* monoclinic Sn<sub>2</sub>GeN<sub>4</sub> (P2<sub>1</sub>/m): r²SCAN heat of formation 0.12 eV/atom
* tetragonal V<sub>8</sub>MoNbSi<sub>6</sub> (I-42m): GGA-PBEsol heat of formation -0.58 eV/atom
* Au6AsPS6 (R3): r²SCAN (remark: doubtful: it includes the strain energy of another functional's geometry) heat of formation -0.10 eV/atom
* monoclinic ordered AlAs<sub>0.75</sub>P<sub>0.25</sub> (Pm): GGA-PBE heat of formation -0.25 eV/atom
* monoclinic Cd<sub>4</sub>MgSTe<sub>4</sub> (Cm): GGA-PBE heat of formation -0.57 eV/atom
* orthorhombic In<sub>4</sub>NAs<sub>2</sub>Sb (Pmm2): DFT-LDA (remark: doubtful: it includes the strain energy of another functional's geometry) heat of formation 0.01 eV/atom
* orthorhombic WHf<sub>4</sub>C<sub>5</sub> (Immm): GGA-PBEsol heat of formation -0.79 eV/atom
* monoclinic NiCo<sub>4</sub>Fe<sub>2</sub> (C2/m): PET-OMat-S (machine-learned potential) heat of formation 0.02 eV/atom
* triclinic ZrHfBr<sub>6</sub>Cl<sub>2</sub> (P1): PW91 (remark: doubtful: it includes the strain energy of another functional's geometry) heat of formation -1.64 eV/atom
* Ge2SSe (P21/m), sheet, 1 layer: rev-vdW-DF2 heat of formation -0.19 eV/atom
* trigonal MoSeTe (P-3m1): PBE+D2 (remark: doubtful: it includes the strain energy of another functional's geometry) heat of formation -0.41 eV/atom
* orthorhombic Co<sub>2</sub>P (Pnma): MACE-MPA-0 (machine-learned potential) heat of formation -0.54 eV/atom; vs experimental value: formation enthalpy -0.65 eV/atom (298 K)
* HfVN2 (P-6m2): PET-OMAD-S (machine-learned potential) heat of formation -1.49 eV/atom
* cubic In<sub>2</sub>Ge<sub>2</sub>O<sub>7</sub> (Fd-3m): r²SCAN heat of formation -1.84 eV/atom
* rhombohedral ordered In<sub>1.5</sub>Ga<sub>0.5</sub>O<sub>3</sub> (R3): GGA-PBE (remark: doubtful: it includes the strain energy of another functional's geometry) heat of formation -1.59 eV/atom
* monoclinic Sn<sub>4</sub>Ni<sub>3</sub> (C2/m): PET-OMat-S (machine-learned potential) heat of formation -0.23 eV/atom; vs experimental value: formation enthalpy -168 kJ/mol (solution calorimetry in liquid tin)
* PdNiGeSi (P21/m): r2SCAN+rVV10 heat of formation -0.42 eV/atom
* monoclinic Ge<sub>8</sub>S<sub>4</sub>Te<sub>3</sub>Se (Cm): rev-vdW-DF2 heat of formation -0.22 eV/atom
* BiScSSeTe, 2D sheet: MACE-MPA-0 (machine-learned potential) heat of formation -0.94 eV/atom
* monoclinic AlCuCo<sub>2</sub> (C2/c): r²SCAN (remark: doubtful: it includes the strain energy of another functional's geometry) heat of formation -0.09 eV/atom
* monoclinic Bi<sub>2</sub>Sb<sub>2</sub>STe<sub>5</sub> (Pm): MACE-MPA-0+D3(BJ) (machine-learned potential) heat of formation -0.22 eV/atom
* rhombohedral SbScSeTe<sub>2</sub> (R3m): PET-OMAD-S (machine-learned potential) (remark: doubtful: it includes the strain energy of another functional's geometry) heat of formation -0.76 eV/atom
* HfO2 (P42/nmc): GGA-PBE heat of formation -3.41 eV/atom; vs experimental value: HfO2 (monoclinic, P21/c): formation enthalpy -1144.7 kJ/mol (298 K)
* tetragonal PdNa<sub>2</sub>H<sub>4</sub> (I4/mmm): r²SCAN heat of formation -0.32 eV/atom